Computed values

[DFT-PBEsol] L12 MnNi₃ in Pm3̄m, #221: magnetic moment per atom = 1.1 Bohr magnetons per atom; vs lab value: saturation moment per atom = 1.015 μB (ordered, annealed 3 weeks at 470 C, extrapolated to infinite field and 0 K, specific magnetization)
[DFT-PBEsol] In₂GaSb₃ (indium gallium antimonide) in P3m1, #156: formation energy per atom = -0.1 eV per atom
[DFT-PBEsol] CuZnO₂ (copper zinc oxide) in P4̄m2, #115: magnetic moment per atom = 0.2 Bohr magnetons per atom
[DFT-PBE] CdInAlO4 in R3m, at 1.5 GPa: calculated minimum direct energy gap = 1.089 eV
[PBE+D3(BJ)] TiPtS₄ (titanium platinum sulfide) in P2/m, #10 (remark: doubtful: the gap is so narrow that the bands may be inverted): electron effective mass m* = 0.38 m0
[MACE-MPA-0+D3(BJ) (machine-learned potential)] HfSSe₃Sn in P3m1, #156, -1% (0001) biaxial strain: average volume per atom = 24 Å³/atom
[rigid-ion Morse (force field)] Ba₂ZrTiO₆ (barium zirconium titanium oxide) in P4/mmm, #123, -0.8% (110) biaxial strain: average volume per atom = 14 Å³/atom
[LAK] Cs₅Sr₂As₃ (cesium strontium arsenide) in I4/mmm, #139, +1.5% (100) biaxial strain: calculated minimum direct energy gap = 0.418 eV
[DFT-PBEsol] Ti4In2BO in P-3m1: density of states at the Fermi level = 0.566 states/eV per atom
[hybrid DFT (HSE06)] CuLaOSe in P4/nmm, #129, uniaxial strain ∥ [100]: +2%: calculated minimum direct energy gap = 2.599 eV; vs lab value: unstrained CuLaOSe (P4/nmm): band gap = 2.82 eV
[DFT-PBE] ZrRuC (zirconium ruthenium carbide) in P6̄2m, #189, +2.4% biaxial (112̄0) strain at constant perpendicular cell length: mean NN distance = 2.408 angstrom, shortest center-to-vertex distance in the C coordination polyhedron = 2.243 angstrom, distance from carbon to the furthest atom in its first coordination sphere = 2.582 angstrom
[hybrid DFT (HSE06)] ScGaO₃ (scandium gallium oxide) in Pnma, #62: calculated electronic band gap = 5.7 eV
[DFT-PBE] Ta₃MnGa₂C (tantalum manganese gallium carbide) in Fd3̄m, #227: average volume per atom = 14 Å³/atom
[DFT-PBEsol] AlI₃P₃Pt₄Tl in P3m1, #156: average volume per atom = 21 Å³/atom
[DFT-PBEsol] AgInAsCl in P3m1, +2% biaxial strain in the (0001) plane: calculated electronic band gap = 0.2 eV
[DFT-PBEsol] In₂Ga intermetallic in Fmmm, #69, ordered variant in Fmm2: N(E) within ~0.4 eV of EF = 0.426 states/eV per atom, ΔE relative to the Fmmm configuration = 0.012 meV atom⁻¹
[TPSS] NbMn intermetallic in R3̄m, #166: calculated electronic band gap = 0.0 eV
[DFT-PBEsol] Al6P2As3Sb in Cm: formation energy per atom = -0.4 eV per atom
[DFT (r2SCAN)] CNiO₃ in R3̄c, #167: maximum spin magnetic moment on a single atom = 1.668 μB; vs lab value: ordered moment = 1.9 μB (for Ni, at 4.5 K, by neutron diffraction, on a powder)
[DFT (LDA)] SnS₂ (tin sulfide) in Fd3̄m, #227 (remark: doubtful: it includes the strain energy of another functional's geometry): formation energy per atom = -0.5 eV per atom; vs lab value: SnS2 (P-3m1): formation enthalpy = -153.6 kJ/mol (298 K)
[DFT-PBEsol] ZnMn2Se4 in Fd-3m, -1.5% biaxial strain in the (001) plane, other dimensions held: calculated electronic band gap = 0.0 eV
[PET-MAD-S 1.6 (machine-learned potential)] C₂N₄Nb₃Zr₃ in P4mm, #99: average volume per atom = 12 Å³/atom
[SevenNet-l3i5 (machine-learned potential)] LiF (lithium fluoride) in F4̄3m, #216, at a pressure of 6 GPa: enthalpy difference with respect to the B1 phase = 87.22 meV atom⁻¹
[DFT-PBE] Sr₂RuSnO₆ (strontium ruthenium tin oxide) in P4/mmm, #123, at a pressure of 4 GPa (remark: not the ground state): N(E) within ~0.2 eV of EF = 0.309 states/eV per atom